Simulation summary

At the HSE06 hybrid DFT level, orthorhombic niobium palladium silicide Nb2PdSi2 (space group #71) (+1.5% uniaxial strain along [100], other dimensions held) (remark: without LO-TO splitting) shows a maximum zone-center phonon frequency (no LO-TO splitting) of 482 1/cm.
According to r2SCAN meta-GGA, tetragonal Mg-Zr-Rh compound MgZr2Rh (space group #99) has a density of states within about 0.2 eV of the Fermi energy of 0.464 states/eV per atom, an average Fermi velocity of 4.213 10⁵ m/s, a Drude plasma energy ħω_p averaged over directions of 3.509 eV, an ab-plane unscreened plasma frequency of 3.644 eV, a c-axis unscreened plasma energy of 3.223 eV and a product of resistivity and electron mean free path, averaged over directions of 20.36 10⁻¹⁶ Ω m².
According to DFT (PBEsol), orthorhombic Nb-Cu compound NbCu2 (space group #71) (remark: without LO-TO splitting) has a maximum zone-center phonon frequency (no LO-TO splitting) of 231 1/cm.
At the r²SCAN+SOC level, monoclinic YLu3Sb2Se2 (space group #8) shows a mean atomic volume of 25 Å3/atom.
At the r2SCAN meta-GGA level, hexagonal Ti-Cu-Al compound TiCuAl (space group #194) shows a unit-cell parameter a of 4.217 angstrom, a cell length c of 5.665 angstrom, a ρ of 5.268 g/cm³ and a mean distance to the closest neighbouring atom of 2.562 angstrom.
At the HSE06 hybrid DFT level, γ-CuI (space group F-43m) (at 2 GPa) shows a calculated direct band gap of 2.837 eV. As measured, CuI (F-43m) at ambient pressure has a band gap of 3.1 eV (approximate value).
According to N12-SX, VAl (space group Cmmm) has a density of states within about 0.2 eV of the Fermi energy of 0.345 states/eV per atom and an average Fermi velocity of 5.424 10⁵ m/s.
At the r2SCAN meta-GGA level, tetragonal NaMgBN2 (space group #119) shows a lowest zone-centre optic mode frequency (negative when imaginary) of 173.5 1/cm, a mean electronic dielectric constant ε∞ of 2.911, a directionally averaged long-wavelength refractive index of 1.706 and a refractive index difference ne − no of 0.203.
According to GFN1-xTB (tight binding), 3C-carborundum (+1.5% biaxial strain in the (110) plane) has a mean atomic volume of 12 Å3/atom. When unstrained SiC (F-43m) is measured, the volume is 10.35 Å³/atom (diffraction).
According to r2SCAN meta-GGA, Rb2ZnSiTe4 (space group I-42m) (remark: without LO-TO splitting) has a maximum zone-center phonon frequency (no LO-TO splitting) of 353 1/cm.
According to HSE06+D3, tetragonal stannic chloride (space group #121) has a lowest zone-centre optic mode frequency (negative when imaginary) of 49.82 1/cm.
According to DFT (PBEsol), tetragonal lanthanum titanium gallium germanide LaTiGaGe2 (space group #119) has a calculated band gap of 0.0 eV.
According to optB88-vdW, K3Na3Sb2AsH3 (space group R3) (remark: doubtful: it includes the strain energy of another functional's geometry) has an enthalpy of mixing ΔH_mix from the P3m1 end members KNaSbH and KNaAsH of 2.326 meV/atom.
At the DFT-LDA level, orthorhombic copper tin telluride Cu2SnTe3 (space group #44) (at 6 GPa) (remark: without LO-TO splitting) shows a maximum zone-center phonon frequency (no LO-TO splitting) of 254 1/cm.
At the WC level, trigonal MgZn3Se3Te (space group #156) (remark: without LO-TO splitting) shows a maximum zone-center phonon frequency (no LO-TO splitting) of 303 1/cm.
According to PET-OMAD-S (machine-learned potential), orthorhombic Ta-Nb-Pt compound TaNbPt3 (space group #63) has a Hill-averaged shear modulus GH of 102.2 GPa, a Young's modulus (Voigt–Reuss–Hill average) of 266.1 GPa, a Poisson's ratio νH in the Hill approximation of 0.301, an isotropic aggregate VP of 4.453 km s⁻¹, a transverse wave speed cT in a polycrystalline solid of 2.375 km s⁻¹ and a Debye temperature from elastic wave velocities of 315.2 K.
According to TM, La2TiNbGe2 (space group P-4m2) (remark: doubtful: the cell isn't fully relaxed) has a mean atomic volume of 23 Å3/atom.
According to HSE06 hybrid DFT, Ti2CuAg3 (space group P-6m2) (+0.75% biaxial strain in the (11-20) plane) has a mean atomic volume of 16 Å3/atom.
At the HSE06 hybrid DFT level, Nb6C2N (space group P312) shows a formation enthalpy of -0.8 eV atom⁻¹.
According to PET-MAD-S 1.6 (machine-learned potential), hexagonal cesium zinc antimonide CsZnSb (space group #194) has a formation enthalpy of -0.5 eV atom⁻¹.
At the r2SCAN meta-GGA level, tetragonal Sc-Ti-Co-Al compound ScTiCo4Al2 (space group #123) shows a ρ of 6.314 g/cm³, a mean distance to the closest neighbouring atom of 2.520 angstrom, a unit-cell parameter a of 4.139 angstrom, a cell length c of 5.873 angstrom and a mean bond length between the Co site and its 14 nearest neighbours of 2.706 angstrom.
At the HSE06 hybrid DFT level, monoclinic scandium indium aluminum nitride ScIn2AlN4 (space group #10) shows a calculated band gap of 2.1 eV.
According to r2SCAN meta-GGA, GeSi2 (space group Imma) (remark: without LO-TO splitting) has a maximum zone-center phonon frequency (no LO-TO splitting) of 504 1/cm.
At the HSE06 hybrid DFT level, TaO (space group R-3m) (on the lattice of VO) shows a lowest zone-centre optic mode frequency (negative when imaginary) of 479.2 1/cm.
At the r2SCAN meta-GGA level, rhombohedral Sr-Pt-Al compound SrPt2Al (space group #166) shows a basal-plane ρλ of 12.16 10⁻¹⁶ Ω m² and a (ρλ)_c of 35.73 10⁻¹⁶ Ω m².
At the HSEsol level, rhombohedral barium lanthanum tantalum oxide Ba2LaTaO6 (space group #148) (-1% biaxial strain in the (0001) plane) shows a calculated band gap of 5.1 eV.
According to DFT (PBEsol), tetragonal GeNb2SiSb2 (space group #115) has a lowest zone-centre optic mode frequency (negative when imaginary) of 104.8 1/cm, a phonon-limited basal-plane resistivity at room temperature of 21.00 μΩ·cm, a c-axis ρe-ph at room temperature of 26.72 μΩ·cm, an electron-phonon interaction constant lambda of 0.106 and a mean free path of electrons at room temperature of 19.65 nm.
According to rev-vdW-DF2, monoclinic lithium scandium bismuth telluride Li2ScBiTe4 (space group #10) has a mean atomic volume of 28 Å3/atom.
According to DFT (PBEsol), monoclinic barium strontium lead sulfide Ba2SrPbS4 (space group #10) has a formation enthalpy of -1.8 eV atom⁻¹.
According to r2SCAN meta-GGA, trigonal InAl5As3Bi3 (space group #156) has a mean atomic volume of 28 Å3/atom.
At the DFT (PBEsol) level, hexagonal molybdenum mononitride (space group #194) (at 3 GPa) shows a phonon-limited basal-plane resistivity at room temperature of 10.68 μΩ·cm, a c-axis ρe-ph at room temperature of 41.30 μΩ·cm, an electron-phonon interaction constant lambda of 0.619 and a mean free path of electrons at room temperature of 5.647 nm.
At the HSE06 hybrid DFT level, orthorhombic Zr-Au-Ga compound Zr2AuGa (space group #65) (remark: without LO-TO splitting) shows a maximum zone-center phonon frequency (no LO-TO splitting) of 233 1/cm.